Computed values

formula  space group  method  volume per atom [Å3/atom]  observed
half-Heusler MnRhSb  -  LAK  20.0  volume = 19.34 Å³/atom (diffraction)
tetragonal U2Ru2Sn  P4/mbm  MACE-MPA-0 (machine-learned potential)  20.0  -
tetragonal LaRh4Sn6  I-42m  DFT-PBEsol  21.1  -
orthorhombic CaZrN2  Imma  MACE-MPA-0 (machine-learned potential)  13.3  -